Computed values

We ran PET-OMat-S (machine-learned potential) on half-Heusler niobium iron antimonide and found that its mean atomic volume is 17.7 A^3/atom. When WMo in R-3m (at 6 GPa) is calculated with PET-OMat-S (machine-learned potential), the mean atomic volume is 16.1 A^3/atom. We ran LDA on InGa2N2Bi in P3m1, #156 and found that its mean atomic volume is 18.0 A^3/atom. When SrSe (Fm-3m) is measured, the volume is 30.23 Å³/atom (diffraction). When NaCl-type strontium selenide is calculated with CHGNet 0.3.0+D3(BJ) (machine-learned potential), the mean atomic volume is 30.1 A^3/atom. When ZrSn3S8 in R-3m is calculated with PBEsol, the mean atomic volume is 23.1 A^3/atom. We ran SevenNet-0 (machine-learned potential) on Pb3ZrTi2O9 in P4mm, #99 and found that its mean atomic volume is 14.2 A^3/atom. We ran PBE on BaSrHfZrO6 in F-43m, #216 (-2% biaxial strain parallel to (001)) and found that its mean atomic volume is 14.2 A^3/atom. When Sn (Fd-3m) is measured, the volume is 34.19 Å³/atom (diffraction). When gray tin (tin) is calculated with PBE, the mean atomic volume is 37.2 A^3/atom. When In4PSb2As in Pm is calculated with PBE, the mean atomic volume is 31.7 A^3/atom. We ran PBE on ordered Ga0.5Al0.5Sb in R3m, #160 and found that its mean atomic volume is 30.0 A^3/atom. When Ni3Si in Pm-3m is calculated with PBEsol, the mean atomic volume is 10.4 A^3/atom. When Nb2CuAl in Pmmm, #47 is calculated with PET-MAD-S 1.6 (machine-learned potential), the mean atomic volume is 15.6 A^3/atom. We ran PBEsol on Ag9In2Sb in P2/m and found that its mean atomic volume is 18.0 A^3/atom. When Ba3ZrPb2O9 in P-3m1, #164 is calculated with PW91, the mean atomic volume is 16.1 A^3/atom. When MgHgZn2Te4 in P-4m2, #115 is calculated with PET-OMat-S (machine-learned potential), the mean atomic volume is 32.5 A^3/atom. When KLaHfSnO6 in F-43m is calculated with PBEsol, the mean atomic volume is 13.5 A^3/atom. As measured, CoAs (Cmcm) has a volume of 13.43 Å³/atom (diffraction). When CoAs (cobalt arsenide) in P6_3mc, #186 is calculated with SevenNet-l3i5 (machine-learned potential), the mean atomic volume is 15.7 A^3/atom. We ran LDA on Tl2Na2PBr in P4mm, #99 and found that its mean atomic volume is 26.1 A^3/atom. When TeCrO6 in Pm, #6 is calculated with LDA+U, the mean atomic volume is 13.3 A^3/atom. When InGaPAs in Pmm2 (-1% biaxial strain in the (100) plane) is calculated with PBE, the mean atomic volume is 24.7 A^3/atom. When ordered Sn0.5Si4.5C in P3, #143 (+1% biaxial strain parallel to (0001)) is calculated with PBE, the mean atomic volume is 17.8 A^3/atom. When Ga4Al4N7As in Pm, #6 (at 1.5 GPa) is calculated with PBE, the mean atomic volume is 12.3 A^3/atom. We ran LDA on ordered RuGe0.25Sn0.75 in R3, #146 and found that its mean atomic volume is 15.9 A^3/atom. When MgCuSbBr in P4/mmm, #123 is calculated with PET-OMat-S (machine-learned potential), the mean atomic volume is 23.3 A^3/atom. When GeBiSbTe4 in R3m (+2.4% uniaxial strain along [1-100]) is calculated with LDA, the mean atomic volume is 30.7 A^3/atom. When TiSi3C4 in P3m1, #156 (uniaxial strain ∥ [11-20]: -4.5%) is calculated with GFN1-xTB (tight binding), the mean atomic volume is 11.1 A^3/atom. Experimentally, unstrained LaRh3B (Pm-3m) has a volume of 15.42 Å³/atom (diffraction). We ran MACE-MPA-0 (machine-learned potential) on LaRh3B in Pm-3m (+1.5% uniaxial strain along [001]) and found that its mean atomic volume is 15.8 A^3/atom. When MgCdS2 in P3m1 is calculated with BLYP, the mean atomic volume is 26.0 A^3/atom. We ran Stillinger-Weber (force field) on ordered Cd0.5Zn0.5Se in R3m, #160 (+1% biaxial strain parallel to (0001)) and found that its mean atomic volume is 25.4 A^3/atom. When PbSiS4 in P-4m2, #115 is calculated with SevenNet-l3i5+D3(BJ) (machine-learned potential), the mean atomic volume is 22.8 A^3/atom. We ran PBE+U on SrLaCrO4 in P2_12_12_1, #19 and found that its mean atomic volume is 14.6 A^3/atom. When Ca2Mg2HfScGe4 in Amm2, #38 (-1.6% biaxial strain parallel to (001)) is calculated with PET-MAD-S 1.6 (machine-learned potential), the mean atomic volume is 20.5 A^3/atom.